DFT results

| crystal | symmetry | case | functional | remark | result | experiment |
|---|---|---|---|---|---|---|
| monoclinic Sc2TaNbO8 | P2, No. 3 | - | r²SCAN+D3(BJ) | - | electron effective mass 2.11 m_0 | - |
| rhombohedral CaMg3Ge8 | R-3m, No. 166 | - | HISS | - | volume 22 Å^3/atom | - |
| tetragonal GeO2 | - | sheared by +3% between the [001] and [110] axes | GGA-PBEsol | - | minimum optical phonon frequency ω_min at the Γ point (imaginary modes negative) 148.2 cm⁻¹; mean high-frequency relative permittivity 4.469; zero-frequency electronic refractive index (directional average) 2.114 | unstrained GeO2 (P42/mnm): electronic permittivity 4.1 (in the basal plane); unstrained GeO2 (tetragonal, rutile, P42/mnm): refractive index 2.05 |
| rhombohedral Na3WO3F3 | R3, No. 146 | uniaxial strain ε = +1.2% along [0001] | HSE | - | computed smallest valence-to-conduction band gap at the same k-point 6.369 eV | - |
| monoclinic Ni4CdSb | C2/m, No. 12 | - | GGA-PBEsol | without LO-TO splitting | highest optical phonon frequency at Γ 236 cm⁻¹ | - |
| monoclinic PbGe2F6 | C2/m, No. 12 | - | LAK | - | electron effective mass 0.78 m_0 | - |
| hexagonal Pd6GeSi2 | P-6, No. 174 | - | r²SCAN | - | volume 14 Å^3/atom | - |
| tetragonal PtAu2Cu4 | I4/mmm, No. 139 | - | rMS-RPBEl | - | volume 15 Å^3/atom | - |
| rhombohedral Ga5PAsSb3 | R3m, No. 160 | uniaxial strain ε = +0.5% along [11-20] | HSE | - | volume 26 Å^3/atom | - |
| tetragonal SrZn2AgGa | I4mm, No. 107 | - | GGA-PBEsol | - | N(E) within ~0.2 eV of E_F 0.486 states/eV per atom; free-carrier plasma energy averaged over all directions 5.468 eV; in-plane Drude plasma frequency 5.448 eV; unscreened plasma frequency along c 5.508 eV; direction-averaged resistivity scaling figure of merit (ρ_0λ) 12.33 10⁻¹⁶ Ω m²; basal-plane resistivity scaling figure of merit (ρ_0λ) 11.44 10⁻¹⁶ Ω m² | - |
| In4P3As | Pmm2 | - | AM05 | - | computed band gap E_g 0.3 eV | - |
| rhombohedral Ga2O3 | R-3, No. 148 | at the lattice parameters of Al2O3 | HSE | - | computed smallest valence-to-conduction band gap at the same k-point 6.101 eV | unstrained Ga2O3 (β, C2/m): smallest direct gap 4.9 eV (ARPES) |
| orthorhombic BaSrMgAs2 | Cmc2_1, No. 36 | - | GGA-PBEsol | doubtful | static dielectric constant 17 | - |
| trigonal InGaBP3 | P3m1, No. 156 | under uniaxial strain of -3% in the [0001] direction, other dimensions fixed | r²SCAN+D3(BJ) | - | computed smallest valence-to-conduction band gap at the same k-point 0.391 eV | - |
| orthorhombic In2Al2P3Sb | Pmm2, No. 25 | - | r²SCAN | - | electron effective mass 0.16 m_0 | - |
| orthorhombic LaGaOSe2 | Aem2, No. 39 | - | GGA-PBEsol | - | ρ_calc 6.063 g/cm^3; avg. NN distance r_NN 2.361 Å; unit cell dimension a 12.53 Å; length of lattice vector b 5.717 Å; cell parameter along the c axis 5.852 Å; mean distance d_avg of the 6 nearest atoms from the Ga site 2.737 Å | - |
| orthorhombic FeIn2 | Fmmm, No. 69 | - | v2-sregTM | not the ground state | N(E) within ~0.4 eV of E_F 0.588 states/eV per atom; maximum local spin moment 2.084 Bohr magnetons | - |
| rhombohedral Zr2ZnN | R-3m, No. 166 | - | HSE | - | N(E) within ~0.2 eV of E_F 0.369 states/eV per atom; average band velocity magnitude at E_F 4.849 10⁵ m/s; VRH shear modulus G 81.94 GPa; VRH-averaged elastic modulus E 203.9 GPa; C11 288.6 GPa; C12 66.73 GPa | - |
| tetragonal Mg6In2O | P4/mmm, No. 123 | - | GGA-PBEsol | - | B_0 53 GPa | - |
| ZrAlC | P4/nmm | - | GGA-PBEsol | - | phonon-limited basal-plane resistivity at 300 K 13.85 uOhm cm; 300 K lattice-scattering resistivity along c 23.51 uOhm cm; electron-phonon mass enhancement parameter λ 0.529; mean free path of electrons at 300 K 7.550 nm | - |
| CdB2SiO6 | R-3 | - | RPA@r²SCAN | - | formation energy per atom -2.5 eV per atom | - |
| monoclinic Ga2CrN3 | C2/m, No. 12 | - | GGA-PBEsol | - | magnetic moment per atom 0.0 μB/atom | - |
| orthorhombic ordered Sc0.25Al0.75N | Amm2, No. 38 | at a pressure of 5 GPa | MN15-L | - | computed smallest valence-to-conduction band gap at the same k-point 3.767 eV | - |
| monoclinic Cu2SiSe3 | Cc, No. 9 | - | PET-OMat-S (machine-learned potential) | - | minimum optical phonon frequency ω_min at the Γ point (imaginary modes negative) 47.28 cm⁻¹ | - |
| monoclinic SrV2O6 | C2/m, No. 12 | - | HSE | - | computed smallest valence-to-conduction band gap at the same k-point 4.574 eV | - |
| MgNiCuZn | F-43m | at 10 GPa | PET-OMat-S (machine-learned potential) | - | minimum optical phonon frequency ω_min at the Γ point (imaginary modes negative) 160.1 cm⁻¹ | - |
| orthorhombic HfTi2PtAu2Al3 | Amm2, No. 38 | - | TM | - | N(E) within ~0.2 eV of E_F 0.421 states/eV per atom | - |
| orthorhombic MoC | Cmcm, No. 63 | at a pressure of 4 GPa | DFT-LDA | - | computed band gap E_g 0.0 eV | MoC (phase not stated) at ambient pressure: band gap 0 eV (a metal, no gap) |
| ScTa3Ag4 | I4mm | - | r²SCAN | - | formation energy per atom 0.2 eV per atom | - |
| rhombohedral HgPb3S3Se | R3m, No. 160 | - | DFT-LDA | - | volume 24 Å^3/atom | - |
| tetragonal Sr2Zn2BiSbF2 | P4mm, No. 99 | - | GGA-PBEsol | without LO-TO splitting | highest optical phonon frequency at Γ 253 cm⁻¹ | - |
| Al4SnSiS2 | I-4 | - | r²SCAN | - | formation energy per atom -0.4 eV per atom | - |